Computed values

TiWSi4 [F222], (110) surface, 8.0 Å film; DFT-LDA; specific surface energy 2.7 J/m2
ScYSi2O7 [C2], N atom occupying an O lattice site (NO) (site 4 of 4), 14.3% N-doped; GGA-PBEsol; cell parameter a 6.645 angstrom; unit-cell edge length b 8.860 angstrom; c lattice constant 4.741 angstrom; average distance from the dopant site to its nearest neighbor 1.711 angstrom; relative change in mean atomic volume 2.772 %
GaAl5P6 [P3m1], neutral Al vacancy (site 5 of 5), 36-atom cell; PBE+D3 (remark: doubtful: the moment doesn't fit the electron count, so bands are partly filled on this k-mesh); net μ_spin per cell 0.754 μB; largest atomic spin magnetic moment 0.481 μB
Ti3LiS6 [P-3m1], neutral Ti-on-Li antisite (TiLi), pure-element reservoirs, 40-atom supercell; PET-OMAD-S (machine-learned potential) (remark: doubtful: it includes the strain energy of another functional's geometry); defect formation enthalpy ΔH_f 0.1 eV
tin(II) oxide (SnO) [Pmn2_1], isolated sheet, 2 ML; PET-OMAD-S+D3(BJ) (machine-learned potential); cleavage energy 0.6 J/m2
Na3PS4 [I-43m], (001) surface, 10.4 Å film; PBE+D3 (remark: doubtful: it includes the strain energy of another functional's geometry); specific surface energy 0.5 J/m2
ZrHfN2 [P4/mmm], Pb atom occupying a Zr lattice site (PbZr), biaxial ε_∥ = +1% on (001), 6.25% Pb; GGA-PBEsol; cell parameter a 3.232 angstrom; c lattice constant 4.537 angstrom; avg. dopant–NN distance (6 neighbors) 2.401 angstrom; relative change in mean atomic volume 0.458 %
Ge2CO2 [I-4m2], sheet, 3 layers; r²SCAN+D3(BJ) (remark: doubtful); directional harmonic mean hole mass ⟨1/m_h*⟩⁻¹ 0.527 m_e
RbAsF6 [R-3], (11-20) surface, 7.6 Å film; HSE06@PBE; ionization potential (IP) 11.3 eV
(11-20)-oriented InZnScO4 surface [R3m], film 5.1 angstroms in thickness; GGA-PBE (remark: doubtful: it includes the strain energy of another functional's geometry); specific surface energy 1.2 J/m2
beta-anhydrous magnesium chloride, isolated sheet, 2 ML; HSE06@PBE; calculated bandgap 7.3 eV; vs lab value: bulk MgCl2 (R-3m): band gap = 7.5 eV (estimated from Cl K X-ray emission and absorption spectra)
wurtzite AlAs [P63mc], (11-20) surface, 16.0 Å film; r2SCAN meta-GGA (remark: doubtful: it includes the strain energy of another functional's geometry); specific surface energy 0.8 J/m2
SnSi13 [R3], B atom occupying a Si lattice site (BSi) (site 4 of 5), substitution level 1/26; r2SCAN meta-GGA; substitution energy E_sub 0.9 eV
(11-20)-oriented Cd3SeTe2 surface [P3m1], film 4.5 angstroms in thickness; PW91; EA 3.4 eV
Sn2CdNi [P-3m1]; GGA-PBEsol; K_0 81 GPa
SnCs4GeICl11 [Cm]; r2SCAN meta-GGA; average Cl nearest-neighbor distance 2.384 angstrom; average I nearest-neighbor distance 2.819 angstrom
ZrSiN2O [Cm]; MACE-MPA-0 (machine-learned potential); ΔE_f -1.7 eV/atom
(100)-oriented Pt2GeSi surface [Pmma], film 7.5 angstroms in thickness; r2SCAN meta-GGA; electron work function 5.0 eV
Ga2AlP3O12 [C2]; GGA-PBE; D_calc 3.055 g cm⁻³; mean distance to the closest neighbouring atom 1.588 angstrom; cell parameter a 8.717 angstrom; unit-cell edge length b 5.023 angstrom; c lattice constant 11.21 angstrom; β (conventional cell) 90.65 °
Fe4Co6Mn5Ni [Fmmm]; GGA-PBE (remark: doubtful); DOS near E_F (about ±0.4 eV) 1.134 states/eV per atom; spin polarization near E_F -16.94 %; largest atomic spin magnetic moment 2.522 μB; enthalpy of mixing ΔH_mix from the Pmmm end members Fe2Co3Ni3 and Fe2Co3Mn3 -3.365 meV per atom
(010)-oriented W3Ge2Si4 surface [C2/m], film 9.1 angstroms in thickness; PET-MAD-S 1.6 (machine-learned potential); specific surface energy 1.9 J/m2
In2GaP3 [P3m1], Ge substituting for In (site 2 of 2), 1 in 8; PET-MAD-S 1.6 (machine-learned potential); substitution energy E_sub 0.8 eV
(100)-oriented VTiO4 surface [Cmmm], film 12.9 angstroms in thickness; GGA-PBEsol; electron work function 5.7 eV
GeSi3O8 [Immm], neutral Ge-on-Si antisite (GeSi) (site 2 of 2), pure-element reservoirs, 36-atom supercell; GGA-PBE (remark: doubtful); defect formation enthalpy ΔH_f 3.2 eV
MoP [P-6m2], (11-20) surface, 14.6 Å film; GGA-PBE; mean distance to the closest neighbouring atom 2.436 angstrom; extent of the slab's atomic coordinates along the surface normal 13.25 angstrom; shortest interatomic distance 2.376 angstrom
ReO3-type tungstia, neutral vacant O site (VO), cell size N_atoms = 32; GGA-PBEsol (remark: doubtful: the moment doesn't fit the electron count, so bands are partly filled on this k-mesh); net μ_spin per cell 0.659 μB; largest atomic spin magnetic moment 0.122 μB
GaAl2Sb3 [P3m1], (11-20) surface, 6.5 Å film; GGA-PBEsol; electron work function 4.8 eV
AlAg [R-3m]; r²SCAN+SOC; DOS near E_F (about ±0.2 eV) 0.333 states/eV per atom
GeSn2S3Se3 [Cm], isolated sheet, 2 ML; rev-vdW-DF2 (remark: doubtful); ionization potential (IP) 5.9 eV
(11-20)-oriented SnGeSeTe surface [R3m], film 8.4 angstroms in thickness; revPBE; ionization potential (IP) 4.6 eV
dicopper antimonide (Cu2Sb), (001) thin film, approximately 12 Å thick, with Sn on the outermost Sb sites; optB88-vdW; DOS near E_F (about ±0.2 eV) 0.355 states/eV per atom
titanium monosilicide (TiSi), (100) thin film, approximately 7 Å thick, with V on the outermost Ti sites; GGA-PBEsol; mean distance to the closest neighbouring atom 2.533 angstrom; vertical height h between the lowest and highest atoms 5.329 angstrom; shortest interatomic distance between a substituted site and the remainder of the film 2.454 angstrom